Calculated properties

compound	symmetry	system	measured	functional	bulk modulus [GPa]
TaTiW5	Fmm2	-	-	EAM (force field)	245
Bi2OYb4	I4/mmm	-	-	MACE-MPA-0 (machine-learned potential)	62
CsHMoN2O9	P21/c	-	-	PET-OMat-S (machine-learned potential)	7
VSi2	I4/mmm	on the lattice of VGe2	unstrained VSi2 (P6222): bulk modulus 167.2 GPa (single crystal, Hill average of measured single-crystal elastic constants)	r2SCAN meta-GGA	89
VNi2Ga	P21/m	-	-	SevenNet-l3i5 (machine-learned potential)	162
CGe3PbSi3	P3m1	-	-	PET-OMAD-S (machine-learned potential)	76
Hg6S7Se2TeZn4	Pm	-	-	Stillinger-Weber (force field)	72
Ba4CuPdZn2	P-6m2	-	-	r2SCAN+D3(BJ)	17
GdLi2Au3	P4/mmm	-	-	DFT (PBEsol)	69
HfLa2Li2Pt4Zr	C222	-	-	DFT (PBEsol)	105
Co2FeNi	P4/mmm	on the lattice of WCo2Ni	-	DFT (PBEsol)	163
Ga4As3Sb	P-43m	-	-	DFT (PBEsol)	63